crystal	symmetry	system	theory	enthalpy of formation [eV atom⁻¹]	experiment
YScAl2O6	C2/c	-	DFT (r2SCAN)	-3.60	-
NaZnAlN2	P2/m	-	DFT (r2SCAN)	-0.71	-
AgCu2SbO4	C2/c	-	r2SCAN+rVV10	-0.85	-
Mn2MoO6	P42/mnm	-	r2SCAN+U	-1.95	-
NaTlRhMo2O3(PO4)3	Pmmn	-	r2SCAN+U	-2.06	-
ThFeCH	Pmmm	-	DFT (r2SCAN)	-0.29	-
ordered Zr0.5Ti0.5O2	Cmcm	-	DFT (r2SCAN)	-3.37	ZrTiO4 (alloy, Pbcn): formation enthalpy = -2024 kJ/mol (298 K, oxide-melt solution calorimetry)
MgC2	P42/mnm	-	DFT (r2SCAN)	0.31	formation enthalpy = 21 kcal/mol (298 K)
In6IrO12	R-3	-	DFT (r2SCAN)	-1.59	-
CoNiPd2Cu	I4mm	-	DFT (r2SCAN)	-0.01	-
Cu3SF	I-4	-	r2SCAN+rVV10	-0.60	-
Sc6Ir2B	P21/c	-	DFT (r2SCAN)	-0.70	-
Li2BaMn4N4	I4/mmm	-	DFT (r2SCAN)	-0.60	-
NdPd2Sb	P21/c	no spin	r2SCAN+rVV10	-0.94	-
Au5Ge3F	P1	-	DFT (r2SCAN)	-0.32	-
CsCu4MgCoF18	Pmmm	-	r2SCAN+U	-2.06	-
LiFeP2O7	P-1	-	r2SCAN+U	-2.23	-
Fe3C-type Pd3Si	-	-	DFT (r2SCAN)	-0.61	formation enthalpy = -253 kJ/mol (298 K)
HfN2	I4/mcm	-	DFT (r2SCAN)	-0.97	-
Mg3O2(TeO3)	P-3m1	-	r2SCAN+rVV10	-2.04	-
CrCl2	Pnnm	-	r2SCAN+rVV10	-1.45	formation enthalpy = -1.366 eV/atom (orthorhombic, 298 K)
Sr2LaScO5	C2/c	-	DFT (r2SCAN)	-3.41	-
Fe5B3	I4/mcm	-	DFT (r2SCAN)	-0.24	-
Co2VO4	Pmn21	-	r2SCAN+U	-1.75	-
Cu3VO4	C2/c	-	DFT (r2SCAN)	-1.37	-
Fe21Al2B6	Fm-3m	-	DFT (r2SCAN)	-0.16	-
In2SiO5	P21/c	-	DFT (r2SCAN)	-2.21	-
Cu6Si8CO22F4	P-1	-	r2SCAN+U+rVV10	-2.33	-
(ClO2F)(ClO3F)	P212121	-	r2SCAN+rVV10	-0.24	-
Mg3BiAs2P	P63mc	-	r2SCAN+rVV10	-0.47	-
Ni2Fe2O3(TeO3)2	P321	-	r2SCAN+U+rVV10	-1.34	-
Au2MoCO6	P-1	-	r2SCAN+rVV10	-1.21	-